First-principles data

Calculations on HfMn3Fe3Ge6 (No. 3) (uniaxial strain ε = +2% along [100]) with DFT-PBEsol yield a volume of 13 Å³/atom.
With DFT-PBE, we obtain for ScAlO3 (scandium orthoaluminate) (No. 8) (uniaxial strain ε = -1.2% along [001]) a calculated band gap of 4.0 eV.
With optB88-vdW, we obtain for L10 TiGa a volume of 16 Å³/atom.
Calculations on Os2CdZn4Ga (No. 166) (P = 8 GPa) with DFT-PBE yield a volume of 14 Å³/atom.
Calculations on TaW3Mo3 (No. 8) (+1% biaxial strain in (001), no Poisson relaxation) with DFT-PBE yield a density of states within about 0.2 eV of the Fermi level of 0.450 states/eV per atom, an energy relative to the unstrained cell of 5.760 meV/atom and a mean in-plane stress, positive in tension of 5.885 GPa.
Calculations on GeSi3O8 (No. 5) with DFT-PBEsol yield a volume of 15 Å³/atom.
With DFT-PBEsol, we obtain for CdZnS2 (P-4m2) (at 3 GPa) a hole mass (harmonic mean over directions) of 0.320 m_e.
With PET-MAD-S 1.6 (machine-learned potential), we obtain for GaAlN2 (No. 123) a volume of 9 Å³/atom.
With DFT-PBEsol, we obtain for NaAg3I4 (No. 215) (-1.5% equibiaxial strain in (001)) a density of 4.963 g/cm³, a mean distance to the nearest neighbour of 2.830 Å, a shortest distance from Na to its first shell of neighbours of 3.003 Å, a longest distance from Na to its first shell of neighbours of 3.003 Å and a strain normal to the (001) plane of 2.443 %.
With PET-MAD-S 1.6 (machine-learned potential), we obtain for wurtzite zinc monoxide a volume of 12 Å³/atom. In the lab, it shows a volume of 11.90 Å³/atom (293 K, diffraction).
With DFT (r2SCAN), we obtain for Sr2ZrTiO6 (No. 38) (remark: doubtful: it includes the strain energy of another functional's geometry) a formation energy of -3.5 eV/atom.
With DFT (LDA), we obtain for HfZr2O6 (No. 71) (P = 16 GPa) a calculated smallest direct gap of 3.684 eV.
Calculations on K2LuAuI6 (No. 225) with PET-OMat-S (machine-learned potential) (remark: without LO-TO splitting) yield a highest zone-center phonon frequency of 132 cm-1.
Calculations on NiAl6 (No. 139) with DFT-PBEsol yield a volume of 15 Å³/atom.
With DFT-PBEsol, we obtain for scheelite-type sodium rhenate(VII) a hole mass (harmonic mean over directions) of 3.106 m_e.
Calculations on CaZnSeTe (No. 156) with DFT-PBEsol yield a mean electron effective mass of 0.13 m_e.